First-principles data

compound & symmetry & case & theory & remark & result & observed \\
\hline
PbGe$_{7}$ & Pmm2, no. 25 & - & GFN1-xTB (tight binding) & - & density of states within about 0.2 eV of the Fermi level 0.052 states/eV per atom & - \\
CsScS$_{2}$ & R$\bar{3}$m, no. 166 & - & B3LYP & - & calculated band gap 3.03 eV & - \\
BaAu$_{2}$Ga$_{2}$ & I4/mmm, no. 139 & - & HSE06 & - & volume 23.5 Å³/atom & - \\
NiAgAl & Cmcm, no. 63 & with the lattice vectors of NiCuAl & PBEsol+SOC & - & calculated band gap 0.00 eV & - \\
ZrSn$_{2}$S$_{3}$Se$_{3}$ & P3m1, no. 156 & uniaxial [11$\bar{2}$0] strain of -0.75% & SCAN+rVV10 & - & energy relative to the unstrained cell 0.011 meV/atom; uniaxial stress, positive in tension -0.826 GPa & - \\
Pb$_{3}$HgTe$_{4}$ & P4/mmm, no. 123 & - & PBEsol & without LO-TO splitting & highest zone-center phonon 113 cm-1 & - \\
CsKLiP & R3m & - & HSE06 & doubtful: two programs disagree under PBEsol & volume 38.0 Å³/atom & - \\
beta′-molybdenum trioxide & - & - & r2SCAN & without LO-TO splitting & highest zone-center phonon 1029 cm-1 & MoO3 (Pnma): highest zone-centre phonon = 996 cm⁻¹ (298 K, b_u Mo-O stretch, infrared) \\
SnO2 & Pbca & - & CAM-B3LYP & doubtful: this method may have relaxed the cell to another structure than the given one & calculated band gap 5.47 eV & SnO2 (P42/mnm): band gap = 3.6 eV (300 K, optical) \\
TaNbPt$_{2}$Pd$_{8}$ & C2/m, no. 12 & uniaxial [100] strain of +3% & CHGNet 0.3.0 (machine-learned potential) & - & energy relative to the unstrained cell 2.411 meV/atom; uniaxial stress, positive in tension 1.605 GPa & - \\
titanium nitride & P$\bar{6}$2m, no. 189 & with the lattice vectors of TiO & r2SCAN & - & mean distance to the nearest neighbour 2.020 Å; mean distance from the N site to its 5 nearest neighbours 2.070 Å & - \\
ordered In$_{0.2}$Ga$_{0.8}$Sb & R3m, no. 160 & pressure: 3 GPa & HSE12s & - & calculated smallest direct gap 0.815 eV & - \\
TaNb$_{3}$AsSb$_{3}$ & Pmm2, no. 25 & - & LAK & - & density of states within about 0.2 eV of the Fermi level 0.223 states/eV per atom & - \\
YIn$_{2}$Sc$_{3}$O$_{6}$ & C2/m, no. 12 & - & PBEsol & - & formation energy -2.12 eV/atom & - \\
RhAsSe & P2$_{1}$3, no. 198 & - & LDA (VWN) & - & calculated smallest direct gap 1.273 eV & - \\
CdGeAsP & I2$_{1}$2$_{1}$2$_{1}$, no. 24 & - & HSE06 & - & calculated band gap 1.06 eV & - \\
Ag$_{2}$InGaBr$_{4}$I$_{4}$ & P1, no. 1 & - & r2SCAN+D3(BJ)-ATM & doubtful: it includes the strain energy of another functional's geometry & energy of mixing from AgGaBr2I2 and AgInBr2I2 in the P1 structure 0.868 meV/atom & - \\
Pt$_{2}$B & P6$_{3}$/mmc, no. 194 & (0001) in-plane biaxial strain of +1.5% & r2SCAN+SOC & - & volume 13.0 Å³/atom & - \\
ZrAuAl$_{2}$ & P4/mmm, no. 123 & with the lattice vectors of ZrAuGa$_{2}$ & OFR2 & - & density of states within about 0.2 eV of the Fermi level 0.396 states/eV per atom; mean Fermi velocity 6.086 10⁵ m/s & - \\
ordered Al$_{0.25}$In$_{0.25}$Ga$_{0.5}$P$_{0.75}$As$_{0.25}$ & Cm, No. 8 & - & LDA & - & highest zone-centre vibration of the computed cell 443.5 cm⁻¹; energy of mixing from In2Ga2P3As and Al2Ga2P3As in the Fmm2 structure -1.970 meV/atom & - \\
ScIn$_{2}$N$_{3}$ & P3m1, no. 156 & - & PBEsol & - & lowest optical phonon at the zone centre (negative if imaginary) 71.18 cm⁻¹ & - \\
RaAlInTe4 & I222 & - & PBEsol & without LO-TO splitting & highest zone-center phonon 302 cm-1 & - \\
Ga$_{2}$AlP$_{2}$As & Imm2, no. 44 & (010) in-plane biaxial strain of +2% & PBEsol & - & volume 21.6 Å³/atom & - \\
KCo$_{2}$P$_{2}$ & I4/mmm, no. 139 & - & PBEsol & - & density of states within about 0.2 eV of the Fermi level 0.446 states/eV per atom & - \\